Mo3Se4S2, sheet by PET-OMat-S (machine-learned potential) (remark: doubtful: the cell and its end members may not have kept one structure) → E_mix (reference: MoSe2 and MoS2 sheets of the same type) -2.464 meV/atom
HgZnSSe (R3m), neutral V_Se, 28-atom cell by DFT (PBE) → mean outward NN displacement Δr around the defect -0.180 Å, largest displacement of a host atom 2.149 Å
gallium arsenide (P3m1) by PBE0@PBE → computed largest spacing between adjacent energy levels near the Fermi level 2.146 eV, computed ε(lowest unoccupied) − ε(highest occupied) 2.146 eV [experiment: GaAs (F-43m): band gap = 1.35 eV (direct)]
Bi2Sb4Te9 (C2/m) by PBE+D3(BJ) → E_f -0.16 eV/atom
B20-type manganese monogermanide(001) slab, 4.7 Å film by DFT (LDA) → magnetization M 1.15 μB/atom
TiNbAlC (P-6m2) by DFT (PBEsol) → average DOS within approximately ±0.4 eV of the Fermi level 0.344 states/eV per atom
2H-aluminum nitride, neutral V_Al, 36-atom cell by DFT (LDA) → computed largest spacing between adjacent energy levels near the Fermi level 3.610 eV, computed ε(lowest unoccupied) − ε(highest occupied) 0.238 eV [experiment: undoped AlN (wurtzite, P63mc): band gap = 6.2 eV (298 K)]
B2NP (R3m) by rVV10 → computed band gap 0.37 eV
Ru2Pt (R32), neutral Ru-on-Pt antisite, 24-atom cell by DFT (PBEsol) → average DOS within approximately ±0.4 eV of the Fermi level 1.062 states/eV per atom
3R-niobium disulfide by optB88-vdW → average DOS within approximately ±0.2 eV of the Fermi level 0.916 states/eV per atom, mean magnitude of the group velocity on the Fermi surface 2.251 10⁵ m/s
SnSi2Ge3 (P3m1), Sb_Ge (next to 4 Si), 1 in 12 by r²SCAN+rVV10 → average DOS within approximately ±0.4 eV of the Fermi level 0.149 states/eV per atom
Rb4B4Se5S7 (P1) by PW91 (remark: doubtful: it includes the strain energy of another functional's geometry) → E_f -0.68 eV/atom
Bi2SSeTe (R3m), sheet, 3 layers by PBE+D3(BJ) → cleavage energy 0.42 J/m2
hafnium oxide(100) slab (P42/nmc), 9.0 Å film by DFT (PBEsol) (remark: doubtful: it includes the strain energy of another functional's geometry) → E_surf 1.66 J/m2
cupric oxide, (101) film, about 8 Å thick by PBE+U → average DOS within approximately ±0.2 eV of the Fermi level 0.632 states/eV per atom
manganese aluminum germanide, (100) film, about 8 Å thick, with Fe for the outermost Mn by RPBE → magnetization M 0.74 μB/atom
Au6CdZrSeS5 (P1) by DFT (PBEsol) → mean separation ⟨d⟩ between sulfur and its 3 closest neighbors 2.433 Å
hexagonal-diamond germanium(0001) slab (P63/mmc), 13.4 Å film, hydrogen-capped by rSCAN → IP 4.50 eV
PdAl, (001) film, about 7 Å thick by DFT (PBE) → average DOS within approximately ±0.2 eV of the Fermi level 0.318 states/eV per atom
Rb2SnO2(100) slab (P212121), 5.9 Å film by DFT (PBE) → E_surf 0.07 J/m2
Fe2CoPd (Cmcm) by EAM (force field) → G_VRH 58.01 GPa, Young's modulus E in the Hill approximation 157.1 GPa
Bi2Sb2Se3Te3, I_Te (site 2 of 3) in a sheet, 1 in 6 by HSEsol → computed largest spacing between adjacent energy levels near the Fermi level 0.852 eV, computed ε(lowest unoccupied) − ε(highest occupied) 0.000 eV
ordered InP0.8As0.2 (Imm2) by DFT (PBE) → softest optical mode frequency at q = 0 (negative if unstable) 48.07 1/cm
ScIn2Al2GaN6 (Cm) by SCAN → direction-averaged hole mass m_h (harmonic mean) 0.951 mₑ
SnSb2Te4, Bi_Sn in a sheet, under +1% of biaxial strain in its plane, 1 in 4 by DFT (PBEsol) → workfunction 4.15 eV
GeSi2(001) slab (C2/m), 10.1 Å film, hydrogen-capped by optB86b-vdW → EA 3.77 eV
Bi2Te2S (R-3m), sheet, 2 layers by PET-OMAD-S+D3(BJ) (machine-learned potential) → cleavage energy 0.67 J/m2
MgZnO2 (Pm) by hybrid DFT (HSE06) → computed largest spacing between adjacent energy levels near the Fermi level 3.365 eV, computed ε(lowest unoccupied) − ε(highest occupied) 3.365 eV [experiment: MgZnO2 (alloy, P63mc): band gap = 4.5 eV (film)]
Zn6SeTe5 (P3m1), neutral V_Te (site 1 of 5), 36-atom cell, from the pure elements by DFT (PBEsol) → defect formation energy 3.11 eV
2H-WSSe (P63mc), P_S, 1 in 8 by r²SCAN+D3(BJ) → cell parameter a 3.247 Å, lattice parameter c 12.53 Å, average nearest-neighbor distance at the 3-coordinate dopant site 2.403 Å, relative change in mean atomic volume -0.563 %
YInN2 (P-3m1), O_N (next to 3 In and 3 Y), 16.7% O by DFT (PBEsol) → computed ε(lowest unoccupied) − ε(highest occupied) 0.000 eV
CaBi2(001) slab (Cmcm), 9.1 Å film by DFT (r2SCAN) → mean nearest-neighbor separation 3.125 Å, film thickness measured between the outermost atomic centers 6.939 Å, minimum interatomic distance 3.013 Å